- inverse perovskite Lu3InN: HSE06 theoretical band gap 0.00 eV
- delafossite CuInO2, +2.4% shear strain between [0001] and [1-100]: PBE0 theoretical minimum direct band gap 3.398 eV, strain energy per atom 0.467 meV/atom, shearing stress (τ) 0.455 GPa
- CaF2-type CoSi2, +2% biaxial strain in the (001) plane, other dimensions held: OFR2 mean density of states in a window of roughly ±0.2 eV centred on E_F 0.359 states/eV per atom, ⟨v_F⟩ 7.211 10⁵ m/s, strain energy per atom 11.86 meV/atom, average in-plane stress (σ_xx + σ_yy)/2 (tensile > 0) 7.719 GPa
- Zn2SeTe (space group R3m): PET-MAD-S 1.6 (machine-learned potential) (remark: without LO-TO splitting) ω_max(Γ) 224 cm^-1
- Tl2Te (space group P-3m1): PET-OMat-S (machine-learned potential) (remark: without LO-TO splitting) ω_max(Γ) 73 cm^-1
- Sb2S2Se (space group R-3m): rVV10 theoretical band gap 0.28 eV [experimental value: Sb2S2Se (alloy, Pnma): band gap = 1.42 eV (film, optical transmission)]
- CaPd2Ga3 (space group P6/mmm): r2SCAN average volume per atom 17.7 Å^3/atom
- Hg5SSe4 (space group R3m): PET-OMat-S (machine-learned potential) K_0 42 GPa
- Ba3Sr4O7 (space group Immm), -3.6% uniaxial strain along [001], other dimensions held: r2SCAN static relative permittivity 45.6
- IrPdCuGa (space group F-43m): HSE06 mean density of states in a window of roughly ±0.2 eV centred on E_F 0.257 states/eV per atom, ⟨v_F⟩ 7.514 10⁵ m/s, Voigt–Reuss–Hill shear modulus 77.62 GPa, Young's modulus (Voigt–Reuss–Hill average) 207.0 GPa, C11 270.7 GPa, C12 175.7 GPa
- Cs2CoS2F (space group P-3m1), +2.25% uniaxial strain along [0001], other dimensions held: PBEsol lowest q = 0 optical phonon frequency ν_opt (minus sign if imaginary) 45.68 cm^-1
- Hf2AlC (space group R3m): HSE12 (remark: without LO-TO splitting) ω_max(Γ) 625 cm^-1